Simulation summary

MnCoB₄ [#25] / DFT-PBE / D(E) averaged from about 0.2 eV below to about 0.2 eV above EF 0.264 states/eV per atom
BaCaSn₂O₆ [#44] / RPBE (remark: doubtful: it includes the strain energy of another functional's geometry) / heat of formation -1.97 eV per atom
Hf₂ZrTiN₄ [#10], -1% biaxial strain in the (001) plane / DFT-PBE / D(E) averaged from about 0.2 eV below to about 0.2 eV above EF 0.371 states/eV per atom
SbS₂F [#131] / SevenNet-0 (machine-learned potential) / lowest zone-center optical phonon frequency (negative if imaginary) -303.6 cm^-1
Si₂As₃PO₁₄ [#1], -1% biaxial strain in the (001) plane / DFT-PBEsol / hole effective mass (harmonic mean over directions) 2.429 mₑ / total energy per atom referenced to zero strain 2.237 meV per atom / average of the two in-plane principal stresses (tension taken as positive) -3.083 GPa
InGaAl₂N₄ [#82] / GW (G₀W₀@PBE) / calculated Eg^dir 3.480 eV
Si₃GeSn₂ [#156] / PET-OMat-S (machine-learned potential) (remark: without LO-TO splitting) / highest phonon wavenumber at q = 0 (without LO–TO splitting) 438 cm^-1
VInAs [#5] / DFT-PBE / D(E) averaged from about 0.2 eV below to about 0.2 eV above EF 0.612 states/eV per atom
V3RhSi2Ge [Pnma] / DFT-PBE / atomic volume 14.0 Å^3/atom
Ba₃Sr₂Mn₅O₁₅ [#164] / DFT-r2SCAN / maximum local spin moment 2.790 Bohr magnetons
InAlPSb [R3m], on the lattice of InAlAsSb / DFT-PBE / mean nearest-neighbour (NN) spacing 2.748 Å / mean distance between the phosphorus site and the 6 closest atoms 2.729 Å
cubic potassium niobate, +1.5% biaxial strain in the (001) plane / GW (G₀W₀@PBEsol) / calculated Eg^dir 3.195 eV
B2 FeCo [#221] / PET-OMat-S (machine-learned potential) / atomic volume 11.5 Å^3/atom; vs measured: volume 11.66 Å³/atom (diffraction)
CsScHf2O6 [Amm2] / MACE-MPA-0+D3(BJ) (machine-learned potential) / bulk elastic modulus 136 GPa
TiTaSe2Te2 [Pm] / optB88-vdW (remark: doubtful: it relaxed to a cell whose proportions differ from the given one's by over 8%) / heat of formation -0.76 eV per atom
CdHgTe2 [P3m1] / DFT-r2SCAN / calculated VBM–CBM gap 0.18 eV